DFT-r2SCAN gives Ta₄O₅ (space group Cmmm, orthorhombic) a mean atomic volume of 12.2 Å³ per atom.
DFT-r2SCAN predicts that ZnGeI₂Br₄ (space group C2/c, monoclinic) has a mean atomic volume of 41.9 Å³ per atom.
r2SCAN+U gives Mn₄HgY₂Te₄O₂₄ (space group P2₁/m, monoclinic) a mean atomic volume of 12.6 Å³ per atom.
DFT-PBEsol predicts that WTiO₅ (space group P2₁, monoclinic) has a mean atomic volume of 11.7 Å³ per atom.
r2SCANh gives NiGa16Sn7O40 (space group Pmm2) a mean atomic volume of 11.5 Å³ per atom.
r2SCAN+rVV10 predicts that Ca₄GeTe₂ (space group I4̄2d, tetragonal) has a mean atomic volume of 28.8 Å³ per atom.
DFT-r2SCAN predicts that Pd₂Ni₇ (space group Immm, orthorhombic) has a mean atomic volume of 11.7 Å³ per atom.
DFT-r2SCAN gives chalcopyrite silver thioaluminate (space group I4̄2d, tetragonal) a mean atomic volume of 21.2 Å³ per atom. Experiment gives AgAlS2 (I-42d) a volume of 20.80 Å³/atom (diffraction).